Computed values

Crystal, Space group, System, Method, Remark, Highest phonon wavenumber at q = 0 (without LO–TO splitting) [cm^-1], measured
zinc-blende GaN, F-43m, -, r2SCAN meta-GGA, without LO-TO splitting, 551, highest zone-centre phonon 552 cm⁻¹
Y3N2, "R-3m, No. 166", -, DFT-LDA, without LO-TO splitting, 458, -
Cd3ZnS4, "P3m1, No. 156", -, DFT (PBEsol), without LO-TO splitting, 323, -
YTeBr, "Pmmn, No. 59", -1% biaxial strain parallel to (001), HSE06+D3, without LO-TO splitting, 203, -
brookite (TiO2), -, uniaxially strained by +0.8% along [001], r2SCAN meta-GGA, without LO-TO splitting, 855, "unstrained TiO2 (rutile, P42/mnm): highest zone-centre phonon 826 cm⁻¹ (Raman)"
Hg3GeSe4, C2, -, optPBE-vdW, doubtful: it relaxed to a cell whose proportions differ from the given one's by over 8%; without LO-TO splitting, 274, -
Sn8CSi, I-4, -, HSE06 hybrid DFT, without LO-TO splitting, 539, -
V5Mo2, R-3m, on the lattice of Nb5Mo2, DFT (PBEsol), without LO-TO splitting, 186, -
InGa4N3As2, R3m, -, DFT (PBEsol), without LO-TO splitting, 610, -
Mg3CdO4, "Pmmm, No. 47", -, DFT (PBEsol), without LO-TO splitting, 570, -
ZrCo2Sb2, "I4/mmm, No. 139", -, SOGGA, without LO-TO splitting, 293, -
Mg6CuGa2, "P-62m, No. 189", -, DFT (PBEsol), without LO-TO splitting, 260, -
NaGeO6I, "P312, No. 149", "-3% (0001) biaxial strain, out-of-plane dimension fixed", DFT (PBEsol), without LO-TO splitting, 720, -
In6GaAs3Sb4, Cm, at 2 GPa, CHGNet 0.3.0 (machine-learned potential), doubtful: it relaxed to a cell whose proportions differ from the given one's by over 8%; without LO-TO splitting, 176, -
MnFe2Si, "Fm-3m, No. 225", -0.8% biaxial strain parallel to (110), HSE06 hybrid DFT, doubtful; without LO-TO splitting, 312, -
Pb2SnSe2Te, P-3m1, +4.5% biaxial strain in the (10-10) plane, rev-vdW-DF2, without LO-TO splitting, 128, -